First-principles data

crystal, space group, case, experiment, functional, remark, volume per atom [Å³ per atom]
Pu, Fddd, +3.6% biaxial strain in the (010) plane, unstrained Pu (P21/m): volume 20.04 Å³/atom (diffraction), HISS, doubtful: it relaxed to a cell whose proportions differ from the given one's by over 8%, 18
gold indium antimonide (AuInSb), I4mm, -, -, HSE03, -, 23
TaV2Ni6Cd3, Cmmm, -, -, BEEF-vdW, -, 14
Sc2TaPO8, Cmmm, at 6 GPa, -, HSE, -, 10
Ti2Mo2Ru, I4/mmm, -, -, GGA-PBEsol, -, 15
Rh4CuAl3, Pmmm, at 4.5 GPa, -, GGA-PBEsol, -, 13
V-Rh compound VRh3, Pm-3m, +1.6% biaxial strain in the (111) plane, unstrained VRh3 (Pm-3m): volume 13.66 Å³/atom (diffraction), r²SCAN, -, 14
chromium boride (Cr5B3), I4/mcm, +1.5% biaxial strain in the (001) plane, unstrained Cr5B3 (I4/mcm): volume 9.91 Å³/atom (diffraction), GGA-PBEsol, -, 9
As1 Ca4 Cs4 P1 Sb2, C2, -, -, r²SCAN, -, 40
ZrGe2, I4/mmm, -, ZrGe2 (Cmcm): volume 17.78 Å³/atom (diffraction), PET-OMAD-S (machine-learned potential), -, 18
Sr-Ru-Al compound SrRuAl2, Cmcm, -, -, MACE-MPA-0 (machine-learned potential), -, 22
sodium zinc cadmium arsenide (Na2ZnCdAs2), P-4m2, -, -, HSE, -, 22
Se1 Te1, C2/m, -, -, rev-vdW-DF2, -, 30
yttrium palladium germanide (YPd2Ge2), I4/mmm, -, -, GGA-PBEsol, -, 18
rock salt TaC, Fm-3m, -2.4% biaxial strain in the (111) plane, unstrained TaC (Fm-3m): volume 11.04 Å³/atom (diffraction), HSE12, -, 11
tantalum tin sulfide (TaSn2S6), R-3, -, -, r²SCAN+rVV10, -, 23
C1 N2 O3 Ti12, Cmm2, at 5 GPa, -, GGA-PBEsol, -, 12
A-type Ce2O3, -, -3% biaxial strain in the (11-20) plane, unstrained Ce2O3 (P321): volume 15.80 Å³/atom (diffraction), SevenNet-l3i5 (machine-learned potential), -, 15
Ti-Ir-Co compound Ti4IrCo, P4/mmm, -, -, SevenNet-0 (machine-learned potential), -, 15
Sn3Pb3STe5, Cm, -, -, HSE, -, 33
AmBi, R-3m, -, -, r²SCAN, -, 34
Ca3 Ge1 O5, P-43m, -1.5% biaxial strain in the (001) plane, -, GGA-PBEsol, -, 14
C7H6N4Te, P-1, -, -, r²SCAN+D4, -, 11
Ba1 O6 Sb1 Sc1 Sr1, R3, -, -, GGA-PBEsol, -, 13
C4H6O2, P21/c, -, -, rVV10, -, 9
Ge6 S1 Se6 Sn2 Te1, Imm2, -, -, PET-OMat-S (machine-learned potential), -, 25
PbCdSe2, P3m1, -, -, MACE-MPA-0 (machine-learned potential), -, 35
CoPdO3, R3, R3 order with 62% unlike pairs, -, GGA-PBEsol, -, 10
Co3 Ge3 Si1 V1, R3, -, -, PET-OMat-S (machine-learned potential), -, 13
U-Co-Pb compound UCo4Pb, F-43m, -, -, r²SCAN, -, 14
ruthenium silicide (RuSi2), Fm-3m, -, -, LDA, -, 15
Co2 Mg1 Si1, Fm-3m, -, -, MS1, -, 11